{"compound": "SrZrO3", "space_group": "Imma", "system": "-0.8% biaxial strain in the (001) plane", "measured": "unstrained SrZrO3 (Pnma): volume 13.79 Å³/atom (diffraction)", "method": "rigid-ion Morse (force field)", "average volume per atom [Å3/atom]": 14.0}